At the r2SCAN level, zinc incorporated on the mercury sublattice (Zn_Hg) in rhombohedral CdHg3Se3Te in No. 160 (1 in 12) shows a unit cell dimension a of 8.812 Å, a c-axis lattice parameter of 10.82 Å, a mean distance between the dopant and its 4 nearest neighbours of 2.527 Å and a relative change in mean atomic volume of -1.566 %. At the MACE-MPA-0 (machine-learned potential) level, iodine incorporated on the sulfur sublattice (I_S) (site 1 of 2) in monoclinic ordered GeS0.25Se0.75 in No. 6 (1 in 4) (remark: doubtful: it includes the strain energy of another functional's geometry) shows a substitutional energy of 0.59 eV. According to PBEsol, a neutral iron monovacancy (V_Fe) in tetragonal Mg2FePd9 intermetallic in No. 123 (48-atom cell, from the pure elements) has a formation energy of 1.76 eV. At the r2SCAN level, the (10-10) surface of Zr3IrNi2Zn3 in P-62m (6.1 Å film) shows an E_surf of 2.17 J/m2. According to PET-OMAD-S (machine-learned potential), SrMgLaIn in F-43m has an isotropic shear modulus μ (Hill approximation) of 16.94 GPa, a modulus of elasticity (Hill average) of 43.73 GPa, an elastic stiffness coefficient c11 of 43.94 GPa, an elastic stiffness coefficient c12 of 30.23 GPa, an elastic stiffness coefficient c44 of 30.53 GPa and a Poisson's ratio (Voigt–Reuss–Hill average) of 0.291. At the rev-vdW-DF2 level, a 2D sheet of orthorhombic ZrSnSSe3 in No. 31 (2 layers) shows a vacuum work function of 6.08 eV. At the r2SCAN level, a (100) slab of monoclinic Fe2CoPdNi2 intermetallic in No. 12 (3.8 Å film) shows an electronic DOS in a window of about ±0.2 eV centered on the Fermi energy of 0.920 states/eV per atom, a spin polarisation in the vicinity of the Fermi level of -66.64 % and a maximum atom-resolved spin moment of 3.285 μB. At the r2SCAN level, trigonal Mg2In7 intermetallic in No. 162 shows a unit cell dimension a of 5.968 Å, a c-axis lattice parameter of 7.294 Å, a crystal density of 6.292 g cm⁻³, an average nearest-neighbor distance ⟨dNN⟩ of 3.127 Å and a minimum atomic pair distance r_min of 3.125 Å. At the PBEsol level, the (100) surface of Pd4AuIn in C2/m (8.4 Å film) shows an electronic DOS in a window of about ±0.2 eV centered on the Fermi energy of 0.759 states/eV per atom. At the MS1 level, sodium incorporated on the strontium sublattice (Na_Sr) in orthorhombic BaSr2Pd intermetallic in No. 63 (1 in 12) (remark: doubtful: it includes the strain energy of another functional's geometry) shows a substitutional energy of 0.28 eV. According to PBEsol+DMFT, a (110) slab of tetragonal TiAu2Al intermetallic in No. 123 (8.6 Å film) has a largest persistent d-electron local moment in the paramagnet of 1.036 μB, a max. instantaneous d moment of 1.869 μB and a quasiparticle mass renormalisation of 1.797. According to r2SCAN, AlB2-type MnB2 in P6/mmm has a unit cell dimension a of 3.008 Å and a c-axis lattice parameter of 3.027 Å. Measurements on it find a = 3.006, c = 3.037 Å (powder X-ray diffraction). At the PBEsol+DMFT level, NiB in Cmcm shows a largest persistent d-electron local moment in the paramagnet of 0.038 μB, a max. instantaneous d moment of 1.054 μB and a quasiparticle mass renormalisation of 1.166. According to LAK, a (010) slab of monoclinic In3AlN3P in No. 8 (7.1 Å film) (remark: doubtful: it includes the strain energy of another functional's geometry) has an E_surf of 1.13 J/m2. According to PBEsol, aluminum incorporated on the zinc sublattice (Al_Zn) in anti-bixbyite Zn3N2 (1 in 24) (remark: doubtful) has a substitutional energy of -1.78 eV. According to r2SCAN, a (11-20) slab of hexagonal BaPdP (barium palladium phosphide) in No. 187 (8.3 Å film) has a vacuum work function of 3.02 eV. At the TPSS level, orthorhombic HfSnO4 (hafnium tin oxide) in No. 30 (remark: doubtful: it includes the strain energy of another functional's geometry) shows an energy relative to the composition-weighted average of SnO2 and HfO2 in their Pbcn forms of 13.57 meV/atom. According to HSE06, gold incorporated on the platinum sublattice (Au_Pt) (site 7 of 7) in monoclinic Pt7NiSi8 (platinum nickel silicide) in No. 6 (1 in 14) has an electronic DOS in a window of about ±0.4 eV centered on the Fermi energy of 0.216 states/eV per atom. At the PET-MAD-S 1.6 (machine-learned potential) level, a (0001) slab of rhombohedral Sc4Rh2Ga intermetallic in No. 166 (21.8 Å film) shows an E_surf of 1.13 J/m2. According to LDA, a (10-10) slab of hexagonal IrAl6Si2 (iridium aluminum silicide) in No. 189 (5.8 Å film) has an electronic DOS in a window of about ±0.2 eV centered on the Fermi energy of 0.316 states/eV per atom. According to HSE06, a (100) slab of tetragonal CaScPt2Al intermetallic in No. 119 (6.2 Å film) has a vacuum work function of 3.51 eV. At the HSE06 level, a neutral lanthanum monovacancy (V_La) (site 1 of 5) in tetragonal La14InSn intermetallic in No. 123 (32-atom cell, from the pure elements) (remark: doubtful: it includes the strain energy of another functional's geometry) shows a formation energy of 1.34 eV. At the r2SCAN level, a (10-10) slab of hexagonal Ti6PtTe2 (titanium platinum telluride) in No. 189 (6.2 Å film) shows a vacuum work function of 3.72 eV. At the HSEsol level, a (110) slab of tetragonal Ru2CoNi2Al5 intermetallic in No. 99 (4.2 Å film) shows a computed E_gap of 0.00 eV. At the BEEF-vdW level, rhombohedral Pt3Zn2 intermetallic in No. 166 shows an electronic DOS in a window of about ±0.2 eV centered on the Fermi energy of 0.509 states/eV per atom. According to r2SCAN+D3(BJ), orthorhombic P2S3 in No. 62 has an effective mass of electrons of 0.40 mₑ. At the r2SCAN level, a (11-20) slab of rhombohedral Rb4PtAs2 (rubidium platinum arsenide) in No. 166 (5.8 Å film) shows an E_surf of 0.22 J/m2. At the HSE06 level, RuNi4Al5 in C2/m shows a computed E_gap of 0.00 eV. At the LDA level, Sr2CuSi2O7 in P-421m shows a maximum atom-resolved spin moment of 0.582 μB. At the r2SCAN level, O substituting for N (next to 4 Ga and 2 Sc) in Sc2Ga2AlN5 in C2/m (1 in 15) shows a unit cell dimension a of 10.11 Å, a unit-cell parameter b of 3.036 Å, a c-axis lattice parameter of 7.472 Å, a mean distance between the dopant and its 6 nearest neighbours of 2.224 Å and a relative change in mean atomic volume of -0.057 %. At the HSE06+D3(BJ) level, sodium incorporated on the gallium sublattice (Na_Ga) (site 1 of 2) in hexagonal GaSe (gallium selenide) in No. 187 (1 in 16) shows a computed largest eigenvalue gap in the neighborhood of the Fermi level of 0.833 eV and a computed occupied-unoccupied gap of 0.833 eV. Experiment gives undoped GaSe (hexagonal layered, P-6m2) a band gap of 2.01 eV (300 K, photoluminescence). At the PBEsol level, Mg4CoRh3Si2 in Amm2 shows an average volume per atom of 15.4 Å³/atom.